According to MACE-MPA-0 (machine-learned potential), AuNiZn2 [#225] has a lowest Γ-point phonon frequency excluding acoustic modes (imaginary reported as negative) of 104.5 1/cm.
According to PET-OMAD-S (machine-learned potential), MgAgAuSn [F-43m] has a lowest Γ-point phonon frequency excluding acoustic modes (imaginary reported as negative) of 63.34 1/cm.
According to PET-OMat-S+D3(BJ) (machine-learned potential), wurtzite CuCl [P63mc] (+2% uniaxial strain along [1-100], other dimensions held) has a lowest Γ-point phonon frequency excluding acoustic modes (imaginary reported as negative) of 31.38 1/cm.
At the DFT (PBE) level, a 2D form of molybdenum diselenide shows a lowest Γ-point phonon frequency excluding acoustic modes (imaginary reported as negative) of 161.8 1/cm.
According to PBE+D3(BJ), 3R-tungsten disulfide (biaxial ε_∥ = -1.5%, (0001) plane) has a lowest Γ-point phonon frequency excluding acoustic modes (imaginary reported as negative) of 298.8 1/cm, a direction-averaged optical dielectric constant of 11.62, a directionally averaged long-wavelength refractive index of 3.408 and a birefringence (n_e − n_o) of -1.099. Experimentally, WS2 (P63/mmc) has a size of the birefringence of 1.31 (roughly, optically negative, for light of 1,550 nm, by spectroscopic ellipsometry, on exfoliated multilayer flakes). Experimentally, unstrained WS2 (3R, R3m) has an electronic permittivity of 6.8 (along c, 77 K, derived from reflectance at 0.83 um, liquid-nitrogen temperature). Experimentally, unstrained WS2 (layered, uniaxial, P63/mmc) has a refractive index of 2.44 (at 1550 nm, along c, spectroscopic ellipsometry).
According to DFT (PBEsol), wurtzite InAs [P63mc] has a lowest Γ-point phonon frequency excluding acoustic modes (imaginary reported as negative) of 36.39 1/cm.
According to SevenNet-l3i5 (machine-learned potential), Ni3Co3Al2 [#187] has a lowest Γ-point phonon frequency excluding acoustic modes (imaginary reported as negative) of 81.53 1/cm.
At the DFT (PBE) level, NbCo2Ga [#123] shows a lowest Γ-point phonon frequency excluding acoustic modes (imaginary reported as negative) of 142.5 1/cm.
According to MACE-MPA-0 (machine-learned potential), ordered CdSn0.5Si0.5O3 [#146] has a lowest Γ-point phonon frequency excluding acoustic modes (imaginary reported as negative) of 101.0 1/cm.
At the DFT (PBE) level, cadmium germanium nitride [#156] shows a lowest Γ-point phonon frequency excluding acoustic modes (imaginary reported as negative) of 83.25 1/cm.
At the vdW-DF-cx level, As2Se3 [C2/m] shows a lowest Γ-point phonon frequency excluding acoustic modes (imaginary reported as negative) of 57.01 1/cm.
At the DFT (PBEsol) level, yttrium fluoride [#164] (under 12 GPa pressure) shows a lowest Γ-point phonon frequency excluding acoustic modes (imaginary reported as negative) of 132.0 1/cm.